ordered Mg0.25Zn0.75O (Pmc2_1, #26), N substituting for O (site 1 of 4), N doping level: 12.5% by GGA-PBEsol (remark: doubtful: the moment doesn't fit the electron count, so bands are partly filled on this k-mesh) -> calculated max. energy gap near EF 0.488 eV, calculated energy gap between occupied and unoccupied states 0.000 eV; vs expt.: Mg0.25Zn0.75O (alloy, wurtzite, P63mc): band gap = 3.8 eV (film, 300 K, optical absorption)
Pd3Sr2 (C2/c, #15), Ta substituting for Sr, 1/12 substitution by GGA-PBEsol -> N(E) within ~0.4 eV of EF 0.425 states/eV per atom
β-LaS3Yb, Ca substituting for La, 1/6 substitution by GGA-PBEsol -> energy of substitution 1.70 eV
Ga2HfPd3 (P-3m1, #164) by r²SCAN -> lattice parameter a 4.437 Å, c-axis length 11.06 Å
AlCuNiZr (P-6m2, #187), Na substituting for Zr (8-fold site), 1/8 substitution by PET-OMat-S (machine-learned potential) -> energy of substitution 2.25 eV
Nb2PtTe6 (C2/m, #12) by r²SCAN -> N(E) within ~0.4 eV of EF 0.286 states/eV per atom
Mn2Si2Y (I4/mmm, #139), Ga substituting for Si, Ga doping level: 10% by r²SCAN -> N(E) within ~0.4 eV of EF 0.507 states/eV per atom, spin polarization near EF -29.34 %, net magnetic moment of the simulation cell (spin only) 21.24 Bohr magnetons, highest spin magnetic moment among all atomic sites 2.426 Bohr magnetons
In2Te (0001) (P-3m1, #164), 22.1 Å slab by r2SCAN+SOC -> electron work function 3.77 eV
Al2AsBP2 (P3m1, #156), Sb substituting for P (next to 1 B), 1/18 substitution by rSCAN (remark: doubtful: it includes the strain energy of another functional's geometry) -> energy of substitution 2.31 eV
Co6NbTi (P-6m2, #187), Sn substituting for Nb, 1/6 substitution by MACE-MPA-0 (machine-learned potential) -> energy of substitution 1.08 eV
AlCuSSe (I2_12_12_1, #24), Ge substituting for Al, 1/8 substitution by r²SCAN -> energy of substitution 2.93 eV
Au4GeSi3Y4 (Cm, #8) by r2SCAN+SOC (remark: doubtful: it includes the strain energy of another functional's geometry) -> YAuSi–YAuGe mixing energy (P63mc endmembers as reference) 5.845 meV atom⁻¹
Ta2Te3 (C2/m, #12), ultrathin sheet, 2-layer by r2SCAN+D3(BJ)-ATM -> N(E) within ~0.2 eV of EF 0.349 states/eV per atom
Hf2Se3TaTe3 (Cm, #8) by TM (remark: doubtful: it includes the strain energy of another functional's geometry) -> ΔHf -0.91 eV/atom
CoIr2Pt (11-20) (R3m, #160), 8.1 Å slab by r²SCAN (remark: doubtful) -> surface energy γ 2.59 J/m²
β-Cr2N (P-31m), Al substituting for Cr, 1 in 18 by N12 -> N(E) within ~0.4 eV of EF 1.050 states/eV per atom